rev-vdW-DF2 gives graphite (C) (space group P63/mmc) an elastic stiffness constant C44 of 2.44 GPa and an isotropic Poisson ratio (VRH) of 0.218. When it is measured, the C44 is 4 GPa (graphite, velocity of sound) and the Poisson's ratio is 0.31 (graphite, polycrystal, 298 K, isotropic graphite, extrapolated to zero porosity).
PBE predicts that rock salt ScS (space group Fm-3m) has an elastic stiffness constant C44 of 34.38 GPa, an isotropic Poisson ratio (VRH) of 0.270, an aggregate compressional wave velocity V_P of 6.949 km s⁻¹, a speed of sound (shear waves, polycrystal) of 3.904 km s⁻¹ and a Debye temperature derived from elastic moduli of 496.2 K.
SevenNet-l3i5 (machine-learned potential) predicts that C1 Hf1 N1 Ti1 (space group P3m1) has an elastic stiffness constant C44 of 94.40 GPa, an isotropic Poisson ratio (VRH) of 0.285, an aggregate compressional wave velocity V_P of 6.650 km s⁻¹, a speed of sound (shear waves, polycrystal) of 3.648 km s⁻¹ and a Debye temperature derived from elastic moduli of 541.0 K. When C1 Hf1 N1 Ti1 (alloy, Fm-3m) is measured, the Poisson's ratio is 0.21 (sound velocity).
SevenNet-0 (machine-learned potential) gives Al1 Co2 Nb1 (space group P4/mmm) an elastic stiffness constant C44 of 46.88 GPa, an isotropic Poisson ratio (VRH) of 0.405, an aggregate compressional wave velocity V_P of 6.139 km s⁻¹, a speed of sound (shear waves, polycrystal) of 2.458 km s⁻¹ and a Debye temperature derived from elastic moduli of 351.5 K.
PET-OMAD-S (machine-learned potential) predicts that β-tin Si (space group I41/amd) has an elastic stiffness constant C44 of 56.47 GPa, a highest Γ-point phonon frequency of the simulation cell of 363.1 cm^-1, an isotropic Poisson ratio (VRH) of 0.318, an aggregate compressional wave velocity V_P of 7.475 km s⁻¹, a speed of sound (shear waves, polycrystal) of 3.861 km s⁻¹ and a Debye temperature derived from elastic moduli of 521.4 K. As measured, Si (Fd-3m) has a Debye temperature of 647 K (calorimetric, low-temperature limit, T to 0 K). As measured, Si (cubic, Fd-3m) has a transverse speed of sound of 5.344 km/s (0 K). As measured, Si (diamond structure, Fd-3m) has a longitudinal speed of sound of 8433 m/s. As measured, Si (diamond, Fd-3m) has a Poisson's ratio of 0.22 (single crystal).
PET-OMAD-S (machine-learned potential) gives AlB2-type NbB2 (space group P6/mmm) an elastic stiffness constant C44 of 219.6 GPa, an isotropic Poisson ratio (VRH) of 0.207, an aggregate compressional wave velocity V_P of 8.462 km s⁻¹, a speed of sound (shear waves, polycrystal) of 5.145 km s⁻¹ and a Debye temperature derived from elastic moduli of 810.2 K. Experiment gives NbB2 (P6/mmm) a Debye temperature of 617 K (calorimetric, low temperature, acoustic modes only convention, low-temperature heat capacity).
PET-OMat-S (machine-learned potential) gives PdNiSn2 (space group P-3m1) an elastic stiffness constant C44 of 61.49 GPa, an isotropic Poisson ratio (VRH) of 0.351, an aggregate compressional wave velocity V_P of 4.189 km s⁻¹, a speed of sound (shear waves, polycrystal) of 2.006 km s⁻¹ and a Debye temperature derived from elastic moduli of 251.4 K.
PET-OMat-S (machine-learned potential) gives Al3 Cu1 Ir1 (space group P3m1) an elastic stiffness constant C44 of 69.30 GPa, an isotropic Poisson ratio (VRH) of 0.265, an aggregate compressional wave velocity V_P of 5.658 km s⁻¹, a speed of sound (shear waves, polycrystal) of 3.202 km s⁻¹ and a Debye temperature derived from elastic moduli of 424.7 K.
PET-MAD-S 1.6 (machine-learned potential) predicts that N1 Ti1 W1 (space group P4/nmm) has an elastic stiffness constant C44 of 102.7 GPa, an isotropic Poisson ratio (VRH) of 0.299, an aggregate compressional wave velocity V_P of 5.566 km s⁻¹, a speed of sound (shear waves, polycrystal) of 2.982 km s⁻¹ and a Debye temperature derived from elastic moduli of 433.5 K.
PET-OMAD-S (machine-learned potential) predicts that As1 Ga1 In2 P2 (space group I-4m2) has an elastic stiffness constant C44 of 40.09 GPa, an isotropic Poisson ratio (VRH) of 0.293, an empirical-model Hv of 4.685 GPa, an aggregate compressional wave velocity V_P of 4.629 km s⁻¹, a speed of sound (shear waves, polycrystal) of 2.506 km s⁻¹ and a Debye temperature derived from elastic moduli of 286.9 K.
PBEsol gives bcc Li (at 1 GPa) an elastic stiffness constant C44 of 11.32 GPa and an isotropic Poisson ratio (VRH) of 0.384. As measured, Li (Im-3m) at ambient pressure has a C44 of 9.6 GPa (single crystal). As measured, Li (bcc, Im-3m) at ambient pressure has a Poisson's ratio of 0.362 (298 K, annealed).
MACE-MPA-0 (machine-learned potential) predicts that C4 Nb1 Ta1 Ti2 (space group P4/mmm) has an elastic stiffness constant C44 of 183.1 GPa, an isotropic Poisson ratio (VRH) of 0.222, an aggregate compressional wave velocity V_P of 8.539 km s⁻¹, a speed of sound (shear waves, polycrystal) of 5.105 km s⁻¹ and a Debye temperature derived from elastic moduli of 762.3 K.